First-principles data

r²SCAN run on W3TaSi5 (space group Cm) finished: near-Fermi-level density of states (DOS, window half-width ≈ 0.2 eV) = 0.347 states/eV per atom
PBE run on IrPtSi2 (space group P21/m, #11), +1.5% biaxial strain in the (010) plane finished: near-Fermi-level density of states (DOS, window half-width ≈ 0.2 eV) = 0.154 states/eV per atom
PBEsol run on Ti2VMn2Zn3 (space group Amm2, #38), +1% biaxial strain in the (001) plane (remark: doubtful) finished: near-Fermi-level density of states (DOS, window half-width ≈ 0.2 eV) = 0.746 states/eV per atom, degree of spin polarisation around EF = 20.20 %, largest atomic spin magnetic moment = 2.247 Bohr magnetons, elastic strain energy = 0.691 meV/atom, mean in-plane stress σ∥ (positive = tensile) = 0.915 GPa
PBE run on FeCrO4, nanosheet, -3% uniaxial strain in its plane, at right angles to a shortest lattice vector finished: near-Fermi-level density of states (DOS, window half-width ≈ 0.2 eV) = 0.916 states/eV per atom, degree of spin polarisation around EF = -10.68 %, largest atomic spin magnetic moment = 2.068 Bohr magnetons, elastic strain energy = 5.616 meV/atom, uniaxial stress (tension positive) = -3.082 N/m
MS2 run on CoAg2Cu (space group Pmm2, #25), +3% biaxial strain in the (001) plane finished: near-Fermi-level density of states (DOS, window half-width ≈ 0.2 eV) = 0.359 states/eV per atom, degree of spin polarisation around EF = -24.02 %, largest atomic spin magnetic moment = 2.046 Bohr magnetons
PBEsol run on WMoN2 (space group P3m1), +3% biaxial strain in the (10-10) plane (remark: doubtful: the average over energy may be far from the value at the Fermi level itself, and can even change the other way) finished: near-Fermi-level density of states (DOS, window half-width ≈ 0.2 eV) = 0.667 states/eV per atom
WC run on Hf2ZrTi2N5 (space group R-3m, #166), +1.5% uniaxial strain along [0001] finished: near-Fermi-level density of states (DOS, window half-width ≈ 0.2 eV) = 0.398 states/eV per atom
PBEsol run on NbWO4 (space group Cmmm, #65), +1.5% uniaxial strain along [100] finished: near-Fermi-level density of states (DOS, window half-width ≈ 0.2 eV) = 0.477 states/eV per atom, elastic strain energy = 4.666 meV/atom, uniaxial tensile stress (negative in compression) = 8.953 GPa
PBEsol run on Sn2Pb3Si3 (space group R3m, #160), +2% biaxial strain in the (0001) plane finished: near-Fermi-level density of states (DOS, window half-width ≈ 0.2 eV) = 0.135 states/eV per atom, elastic strain energy = 7.177 meV/atom, mean in-plane stress σ∥ (positive = tensile) = 1.668 GPa
rev-vdW-DF2 run on NbTa2Si6 (space group C222, #21) finished: near-Fermi-level density of states (DOS, window half-width ≈ 0.2 eV) = 0.372 states/eV per atom
PBEsol run on TaPbSe2 (space group P-6m2, #187), at 1 GPa finished: near-Fermi-level density of states (DOS, window half-width ≈ 0.2 eV) = 0.411 states/eV per atom, Fermi-surface average of vF = 5.011 10⁵ m/s, direction-averaged Drude plasma frequency = 4.344 eV, basal-plane Drude plasma energy ħω_p = 5.048 eV, intraband plasma frequency ωp (E ∥ c) = 2.374 eV, mean ρ0 × λ over crystal directions = 18.29 10⁻¹⁶ Ω m²
PBEsol run on antifluorite Mg2Sn (space group Fm-3m, #225), at 1 GPa finished: near-Fermi-level density of states (DOS, window half-width ≈ 0.2 eV) = 0.065 states/eV per atom
LDA run on zeta′-Au5Sn, -1.5% uniaxial strain along [1-100] finished: near-Fermi-level density of states (DOS, window half-width ≈ 0.2 eV) = 0.255 states/eV per atom, elastic strain energy = 1.132 meV/atom, uniaxial tensile stress (negative in compression) = -1.635 GPa
PBE run on δ-TaN (remark: doubtful) finished: near-Fermi-level density of states (DOS, window half-width ≈ 0.2 eV) = 0.368 states/eV per atom
PBEsol run on Nb2TiN3 (space group I4/mmm, #139) finished: near-Fermi-level density of states (DOS, window half-width ≈ 0.2 eV) = 0.458 states/eV per atom, VRH shear modulus G = 171.4 GPa, VRH Young's modulus = 437.0 GPa, C11 = 542.4 GPa, C12 = 296.8 GPa, C13 = 127.6 GPa
PBEsol run on ZnCuO2 (space group P4mm) (remark: doubtful) finished: near-Fermi-level density of states (DOS, window half-width ≈ 0.2 eV) = 0.232 states/eV per atom
PBE run on MoGeSi (space group P4/mmm), +1.5% biaxial strain in the (001) plane, other dimensions held finished: near-Fermi-level density of states (DOS, window half-width ≈ 0.2 eV) = 0.157 states/eV per atom, elastic strain energy = 8.454 meV/atom, mean in-plane stress σ∥ (positive = tensile) = 6.217 GPa
PBE run on Mo finished: near-Fermi-level density of states (DOS, window half-width ≈ 0.2 eV) = 0.634 states/eV per atom, Fermi-surface average of vF = 7.815 10⁵ m/s, VRH shear modulus G = 120.3 GPa, VRH Young's modulus = 312.9 GPa, C11 = 465.4 GPa, C12 = 159.4 GPa [observed: shear modulus 126 GPa (bcc), Young's modulus 320 GPa (bcc, 293 K), C11 460 GPa (bcc), C12 176 GPa (single crystal, 293 K, ultrasonic)]
LDA run on FeCoPtNi (space group Pmmm), -1% uniaxial strain along [010] finished: near-Fermi-level density of states (DOS, window half-width ≈ 0.2 eV) = 0.760 states/eV per atom, degree of spin polarisation around EF = -29.69 %, largest atomic spin magnetic moment = 2.798 Bohr magnetons, elastic strain energy = 0.552 meV/atom, uniaxial tensile stress (negative in compression) = -1.752 GPa
r²SCAN run on TlSe (space group P63/mmc, #194) finished: near-Fermi-level density of states (DOS, window half-width ≈ 0.2 eV) = 0.504 states/eV per atom, Fermi-surface average of vF = 5.713 10⁵ m/s
PBE run on B2 TiAl finished: near-Fermi-level density of states (DOS, window half-width ≈ 0.2 eV) = 1.188 states/eV per atom, Fermi-surface average of vF = 2.715 10⁵ m/s
PBEsol run on TaInAs (space group C2, #5) finished: near-Fermi-level density of states (DOS, window half-width ≈ 0.2 eV) = 0.465 states/eV per atom
r²SCAN run on bcc Co finished: near-Fermi-level density of states (DOS, window half-width ≈ 0.2 eV) = 0.950 states/eV per atom, Fermi-surface average of vF = 4.956 10⁵ m/s, degree of spin polarisation around EF = -71.77 %, largest atomic spin magnetic moment = 1.983 Bohr magnetons [observed: Co (Im-3m): ordered moment 1.7 μB (film, for Co)]
vdW-DF run on TaVW2 (space group Pmmm, #47), on the lattice of TaTiW2 finished: near-Fermi-level density of states (DOS, window half-width ≈ 0.2 eV) = 1.010 states/eV per atom, Fermi-surface average of vF = 4.587 10⁵ m/s